Computed values

rhombohedral Cd2In2O5 (cadmium indium oxide) (space group R3m, #160), (11-20) slab, 3.5 Å film by HSEsol+SOC → computed minimum direct energy gap 2.205 eV
tetragonal RbIn4I5 (rubidium indium iodide) (space group I4/m, #87), (100) slab, 10.9 Å film by LDA → computed minimum direct energy gap 1.743 eV
monoclinic Ca6SeTe5 (space group C2/m, #12), (010) slab, 6.6 Å film by PBEsol → computed minimum direct energy gap 0.979 eV
cubic RaF2 (radium fluoride) (space group Fm-3m, #225), (110) slab, 9.0 Å film by TASK (remark: doubtful: the result may have an error that comes from the set-up or the analysis) → computed minimum direct energy gap 6.563 eV
orthorhombic SrAuP (strontium gold phosphide) (space group Immm, #71), (100) slab, 4.3 Å film by HSE06 → computed minimum direct energy gap 1.263 eV
trigonal Sb2Te3 (space group P-3m1, #164), two-dimensional (2D) nanosheet, 2 layers by HSE06+D3 → computed minimum direct energy gap 0.875 eV
orthorhombic ordered MoS1.5Te0.5 (space group Pmc2_1, #26), two-dimensional (2D) nanosheet, 1 layer by rVV10 → computed minimum direct energy gap 1.404 eV
tetragonal Hg2SiTe4 (space group I-42m, #121), (101) slab, 5.6 Å film by r²SCAN+rVV10+SOC → computed minimum direct energy gap 1.771 eV
Bi2Sb2STe5 (space group P2/m), sheet, 1 layer by GW (G0W0@r²SCAN) → computed minimum direct energy gap 1.532 eV
tetragonal Al2SbBi (space group I-42d, #122) by HSE06 → computed minimum direct energy gap 1.224 eV
Hf2Se3Te (space group Pm), sheet, 2 layers by mBEEF → computed minimum direct energy gap 0.339 eV
rhombohedral B5P2AsSb2 (space group R3m, #160), (11-20) slab, 6.9 Å film by HSE06 → computed minimum direct energy gap 1.283 eV
rhombohedral Na3LaCl6 (sodium lanthanum chloride) (space group R-3, #148), (11-20) slab, 10.5 Å film by PBEsol → computed minimum direct energy gap 3.825 eV
CdGeO3 perovskite (space group Pnma, #62) by r²SCAN+D3(BJ)-ATM → computed minimum direct energy gap 1.984 eV
monoclinic AlGa5N3Sb3 (space group Cm, #8), (010) slab, 5.6 Å film by HSE06 → computed minimum direct energy gap 1.510 eV
tetragonal PbAgSeF (space group P4/nmm, #129), (100) slab, 12.3 Å film by HSE06 → computed minimum direct energy gap 2.198 eV
triclinic KBr3 (potassium bromide) (space group P-1, #2), (001) slab, 14.0 Å film by HSE06 → computed minimum direct energy gap 2.941 eV
In4GaPAs4 (space group Cm), (010) surface, 6.3 Å film by HISS → computed minimum direct energy gap 1.569 eV
tetragonal B4CO4 (space group I-4, #82), (110) slab, 4.0 Å film by HISS → computed minimum direct energy gap 6.329 eV
monoclinic PtSn2Nb2S10 (platinum tin niobium sulfide) (space group Cm, #8), two-dimensional (2D) nanosheet, 1 layer by HISS → computed minimum direct energy gap 0.515 eV
Sr2SbSnP (space group P21/m), (010) surface, 4.4 Å film by HSE06 → computed minimum direct energy gap 1.099 eV
SnGe3S2Se2 (space group R3m), (11-20) surface, 7.8 Å film by HSE06 → computed minimum direct energy gap 1.342 eV
orthorhombic AgAlS2 (silver aluminum sulfide) (space group Pna2_1, #33) by HISS → computed minimum direct energy gap 3.894 eV; vs experiment: AgAlS2 (I-42d): band gap = 3.13 eV (single crystal, room-temperature gap)
monoclinic Bi2Sr2O2Se3 (space group C2/m, #12), (010) slab, 8.1 Å film by HSE06 → computed minimum direct energy gap 2.325 eV